Simulation summary

compound  symmetry  case  theory  remark  result  experiment
BeY3PS4  P-43m  on the lattice of BeSc3PS4  DFT (PBE)  -  static dielectric constant ε_0 10.5  -
ordered AlP0.5As0.25Sb0.25  P-42m  -  DFT (LDA)  -  elastic stiffness constant C33 113.7 GPa; elastic stiffness constant C44 53.92 GPa; ν (Hill average) 0.262; Vickers hardness H_V from an empirical formula 6.392 GPa; longitudinal wave speed c_L in a polycrystal 6.233 km s⁻¹; polycrystalline shear wave velocity 3.538 km s⁻¹  -
InGaO3  Cm  +3% uniaxial strain along [010]  GLLB-SC  -  electron effective mass 0.25 mₑ  -
Co-Cu-Sn compound CoCuSn  P6_3/mmc  -  DFT (PBEsol)  -  D(E) averaged from about 0.2 eV below to about 0.2 eV above E_F 0.694 states/eV per atom  -
gallium telluride GaTe  -  nanosheet, +0.5% biaxial strain in its plane  DFT (PBEsol)  -  electron effective mass 0.28 mₑ  -
TaSbO5  I4mm  -  PBE0@PBE  -  calculated electronic band gap 4.55 eV  -
2H-GaSb  -  -2% biaxial strain in the (10-10) plane  DFT (PBEsol)  -  lattice parameter c 6.955 Å; ρ 5.730 g cm⁻³; mean nearest-neighbor separation 2.618 Å; distance from antimony to the closest atom in its first coordination shell 2.618 Å; largest Sb–ligand distance in the first coordination shell 2.635 Å; strain along the (10-10) plane normal 1.322 %  unstrained GaSb (F-43m): density = 5.6137 g/cm³ (single crystal, 298 K)
CaBi2  Cmcm  -  DFT (PBE)  doubtful: it includes the strain energy of another functional's geometry  ΔE_f -0.53 eV atom⁻¹  -
manganese cobalt antimonide MnCoSb  F-43m  -  DFT (PBE)  -  net magnetization 1.19 μB/atom  MnCoSb (Fm-3m): saturation moment per atom = 1.333 μB (magnetization)
HfSSe  -  nanosheet  DFT (LDA)  -  E_vac − E_CBM 5.32 eV  -
strontium zirconium tin oxide Sr4ZrSn3O12  Pmmm  at 2 GPa  mBJ  doubtful  harmonic mean of the directional hole effective masses 1.341 mₑ  -
Bi2FeAlO6  R3  -  DFT (PBEsol)  not the ground state  calculated electronic band gap 0.77 eV  -
La2RuAlO6  P4/mmm  -  HSEsol  -  largest on-site spin moment 0.759 μB  -
ordered GaTe0.5Se0.5  -  nanosheet  DFT (PBE)  doubtful  E_vac − E_CBM 4.35 eV  -
AlGaSe2Te  R3m  -  rev-vdW-DF2  -  mean atomic volume 23.9 Å³ per atom  -
Ge2HfN4  Cc  -  r2SCAN+D3(BJ)-ATM+SOC  -  calculated minimum direct band gap 1.963 eV  -